DFT results

1. 3R-tantalum diselenide (R3m, no. 160): LDA density of states N(E) averaged over approximately EF ± 0.2 eV 0.802 states/eV per atom, mean Fermi velocity ⟨vF⟩ 2.658 10⁵ m/s
2. Ni6SbTe2 (I4mm, no. 107), (110) biaxial strain, ε = -1%: LDA density of states N(E) averaged over approximately EF ± 0.2 eV 0.641 states/eV per atom, elastic strain energy 1.454 meV per atom, mean in-plane stress σ∥ (positive = tensile) -1.736 GPa
3. Ni2GeSi (Pmn21, no. 31): PBE density of states N(E) averaged over approximately EF ± 0.2 eV 0.259 states/eV per atom
4. SnCd2MgO4 (P3m1, no. 156), in the unit cell of MgCd2ZnO4: LDA density of states N(E) averaged over approximately EF ± 0.2 eV 0.141 states/eV per atom
5. triiron aluminide (Fm-3m, no. 225): PBEsol density of states N(E) averaged over approximately EF ± 0.2 eV 0.860 states/eV per atom, mean Fermi velocity ⟨vF⟩ 2.482 10⁵ m/s, spin polarisation of the electronic states near the Fermi level -37.17 %, maximum local spin moment 2.307 Bohr magnetons; vs observed: ordered moment = 2.14 μB (D03, for Fe, the other Fe site, not Fe1)
6. TaNbAsP (Imm2), -3.6% biaxial strain in the (010) plane: LDA (VWN) density of states N(E) averaged over approximately EF ± 0.2 eV 0.158 states/eV per atom, mean Fermi velocity ⟨vF⟩ 3.749 10⁵ m/s
7. TaPtSe4 (P2/m), at 2 GPa: r²SCAN+rVV10 density of states N(E) averaged over approximately EF ± 0.2 eV 0.532 states/eV per atom
8. NiPtV (Imm2, no. 44), uniaxial strain ε = -2% along [100]: PBEsol density of states N(E) averaged over approximately EF ± 0.2 eV 0.741 states/eV per atom, mean Fermi velocity ⟨vF⟩ 3.931 10⁵ m/s, elastic strain energy 5.533 meV per atom, uniaxial tensile stress (negative in compression) -7.542 GPa
9. TiWO5 (Amm2), +1.2% biaxial strain in the (001) plane: PBEsol (remark: doubtful: the average over energy may be far from the value at the Fermi level itself, and can even change the other way) density of states N(E) averaged over approximately EF ± 0.2 eV 0.085 states/eV per atom
10. W3Ge2Si4 (Cm), at 4 GPa: PBEsol density of states N(E) averaged over approximately EF ± 0.2 eV 0.114 states/eV per atom
11. Ga2Ca (P63/mmc, no. 194), (0001) biaxial strain, ε = +1%: r²SCAN density of states N(E) averaged over approximately EF ± 0.2 eV 0.094 states/eV per atom, elastic strain energy 1.871 meV per atom, mean in-plane stress σ∥ (positive = tensile) 1.369 GPa
12. NbSiC2 (P3m1, no. 156): r²SCAN density of states N(E) averaged over approximately EF ± 0.2 eV 0.589 states/eV per atom, mean Fermi velocity ⟨vF⟩ 2.942 10⁵ m/s
13. β-LiPb (Pm-3m), -2.4% uniaxial strain along [110]: PBEsol density of states N(E) averaged over approximately EF ± 0.2 eV 0.340 states/eV per atom, mean Fermi velocity ⟨vF⟩ 13.80 10⁵ m/s, elastic strain energy 2.006 meV per atom, uniaxial tensile stress (negative in compression) -1.237 GPa
14. tungsten diarsenide (I4/mmm, no. 139): PBE density of states N(E) averaged over approximately EF ± 0.2 eV 0.797 states/eV per atom, mean Fermi velocity ⟨vF⟩ 4.760 10⁵ m/s, C11 129.6 GPa, C12 52.61 GPa, C13 32.58 GPa, C33 33.28 GPa
15. RhHfGe (P-62m, no. 189), (0001) biaxial strain, ε = -1%: PBEsol density of states N(E) averaged over approximately EF ± 0.2 eV 0.609 states/eV per atom, mean in-plane stress σ∥ (positive = tensile) -2.254 GPa
16. AlGaSb2 (Cm, no. 8), +2.25% [100]/[010] shear strain: PBE density of states N(E) averaged over approximately EF ± 0.2 eV 0.400 states/eV per atom, mean Fermi velocity ⟨vF⟩ 9.185 10⁵ m/s, elastic strain energy 1.621 meV per atom, shearing stress 0.928 GPa
17. PdCo (P-3m1, no. 164): PBE density of states N(E) averaged over approximately EF ± 0.2 eV 1.220 states/eV per atom, spin polarisation of the electronic states near the Fermi level -59.56 %, maximum local spin moment 1.886 Bohr magnetons; vs observed: PdCo (alloy, Fm-3m): ordered moment = 2 μB (for Co, neutron diffuse scattering)
18. α-calcium, at 4 GPa: vdW-DF-cx density of states N(E) averaged over approximately EF ± 0.2 eV 1.008 states/eV per atom
19. AlAg2Pt2As (P4mm, no. 99): PBEsol density of states N(E) averaged over approximately EF ± 0.2 eV 0.546 states/eV per atom
20. Sn2TaS3Se3 (P3m1, no. 156): PBEsol density of states N(E) averaged over approximately EF ± 0.2 eV 0.245 states/eV per atom
21. CoIrGeSi (P21, no. 4), uniaxial strain ε = +2% along [001]: r²SCAN (remark: doubtful: the average over energy may be far from the value at the Fermi level itself, and can even change the other way) density of states N(E) averaged over approximately EF ± 0.2 eV 0.306 states/eV per atom
22. AgCuCo (I4mm), at 3 GPa: PBEsol density of states N(E) averaged over approximately EF ± 0.2 eV 0.997 states/eV per atom, mean Fermi velocity ⟨vF⟩ 3.057 10⁵ m/s, spin polarisation of the electronic states near the Fermi level -70.10 %, maximum local spin moment 1.607 Bohr magnetons
23. CuCo2Ta (P3m1, no. 156): PBE density of states N(E) averaged over approximately EF ± 0.2 eV 0.969 states/eV per atom, mean Fermi velocity ⟨vF⟩ 2.810 10⁵ m/s, spin polarisation of the electronic states near the Fermi level -47.01 %, maximum local spin moment 1.702 Bohr magnetons
24. antiperovskite ZnNi3N: LDA density of states N(E) averaged over approximately EF ± 0.2 eV 0.687 states/eV per atom
25. Ir4ScSr (F-43m, no. 216), (001) biaxial strain, ε = +3%: PBEsol density of states N(E) averaged over approximately EF ± 0.2 eV 0.803 states/eV per atom, elastic strain energy 12.90 meV per atom, mean in-plane stress σ∥ (positive = tensile) 3.628 GPa
26. WSnSe4 (P2/m, no. 10), at 2 GPa: optB88-vdW density of states N(E) averaged over approximately EF ± 0.2 eV 0.354 states/eV per atom
27. Nb2TaCN2 (Immm, no. 71): PBE density of states N(E) averaged over approximately EF ± 0.2 eV 0.438 states/eV per atom
28. Ti4H5 (P-42m, no. 111), (001) biaxial strain, ε = +3%: PBE density of states N(E) averaged over approximately EF ± 0.2 eV 0.620 states/eV per atom, elastic strain energy 6.363 meV per atom, mean in-plane stress σ∥ (positive = tensile) 3.537 GPa
29. MgZnCu (Imma), +2.4% uniaxial strain along [100]: LDA density of states N(E) averaged over approximately EF ± 0.2 eV 0.236 states/eV per atom
30. MoW6Ta (P2/m, no. 10), (001) biaxial strain, ε = +2%: PBE+SOC density of states N(E) averaged over approximately EF ± 0.2 eV 0.436 states/eV per atom
31. Ni5Pt (Pmmm, no. 47): SCAN density of states N(E) averaged over approximately EF ± 0.2 eV 1.171 states/eV per atom, spin polarisation of the electronic states near the Fermi level -71.19 %, maximum local spin moment 0.865 Bohr magnetons
32. NbHfCo4Si4 (Cmmm, no. 65), (010) biaxial strain, ε = +2.4%: PBEsol density of states N(E) averaged over approximately EF ± 0.2 eV 0.631 states/eV per atom